Within DFT-PBEsol, Fe3Se4 (space group C2/m) (+1.6% biaxial strain in the (010) plane) is found to have an electronic density of states near the Fermi level (within about 0.2 eV) of 0.860 states/eV per atom, a spin polarisation near the Fermi level of -38.42 % and a largest local magnetic moment (spin contribution) of 1.646 μB. As measured, unstrained Fe3Se4 (monoclinic Cr3S4 type, C2/m) has an ordered moment of 2.27 μB (powder, for Fe, 4.2 K, neutron diffraction). Within DFT-PBE, ordered Ga0.5Al0.5Sb0.25As0.75 (space group Cm) (+0.75% biaxial strain in the (010) plane) is found to have an a of 13.84 Å, a length of lattice vector b of 4.126 Å, a lattice constant c of 7.227 Å, a ρ of 4.412 g/cm³, a mean nearest-neighbor separation of 2.519 Å and a distance from gallium to the closest atom in its first coordination shell of 2.481 Å. Cd3Zn3S5Se (space group Cm) was studied in optB88-vdW, where its electron effective mass equals 0.14 m_e. ordered WSe1.75Te0.25 (space group P3m1) (+3% biaxial strain in the (0001) plane) was studied in PBE+D3(BJ), where its theoretical lowest direct band-gap energy E_dir equals 0.814 eV.